When Y2MnCo3 in P6/mmm is calculated with DFT-r2SCAN, the volume is 17.9 Å³/atom. We ran r2SCAN+rVV10 on Rb2AuRhI6 in P2_1/c and found that its volume is 35.5 Å³/atom. We ran DFT-PBE on YCoBH in P4/nmm and found that its volume is 11.8 Å³/atom. We ran r2SCAN+rVV10 on Zr5SnSb3 in Cmcm and found that its volume is 22.0 Å³/atom. We ran DFT-PBE on K2Ni(CO3)2 in C2/m and found that its volume is 15.9 Å³/atom. We ran DFT-r2SCAN on RhSn4 in P4/mmm and found that its volume is 24.5 Å³/atom. When CaPt2P2 in I4/mmm is calculated with r2SCAN+rVV10, the volume is 16.8 Å³/atom. We ran r2SCAN+U on FeAuF6 in I4/m and found that its volume is 16.4 Å³/atom. When Ba2Sr2NiO5 in R-3m is calculated with r2SCAN+U, the volume is 16.7 Å³/atom. When RbCuMnF6 in C2/c is calculated with r2SCAN+rVV10, the volume is 14.8 Å³/atom. When Si(OH)4 in I-4 is calculated with r2SCAN+rVV10, the volume is 9.8 Å³/atom. When Ti5Ge3 in P63/mcm is calculated with DFT-r2SCAN, the volume is 16.0 Å³/atom. When Ti5Ge3 (P63/mcm) is measured, the volume is 16.06 Å³/atom (diffraction). We ran r2SCAN+rVV10 on RbPbCl3 in Cmcm and found that its volume is 29.7 Å³/atom. We ran DFT-r2SCAN on FePd2Cd in I4/mmm and found that its volume is 15.4 Å³/atom. When Y2NiWO7 in Imma is calculated with DFT-r2SCAN, the volume is 12.1 Å³/atom. When Hg4S3 in C2 is calculated with DFT-r2SCAN, the volume is 25.7 Å³/atom. We ran DFT-r2SCAN on Ba3In2W2O12 in P-4m2 and found that its volume is 14.4 Å³/atom. We ran DFT-PBEsol on Y9Zr4Rh4Sb13 in Imm2 and found that its volume is 25.5 Å³/atom. When Ti2Fe5 in P6/mmm is calculated with DFT-PBE, the volume is 12.7 Å³/atom. When Rb2PdAs2 in Cmcm is calculated with HSEsol, the volume is 30.0 Å³/atom. We ran rev-vdW-DF2 on Ca2La2GaBr5 in C2/m and found that its volume is 32.8 Å³/atom. We ran DFT-PBE on CaGa2As2 in R-3m and found that its volume is 23.7 Å³/atom. When HeSiO2 in P-4m2 is calculated with PBE0, the volume is 15.8 Å³/atom. We ran r2SCAN+U on K2Fe2Cr3O9 in P-3m1 and found that its volume is 13.0 Å³/atom.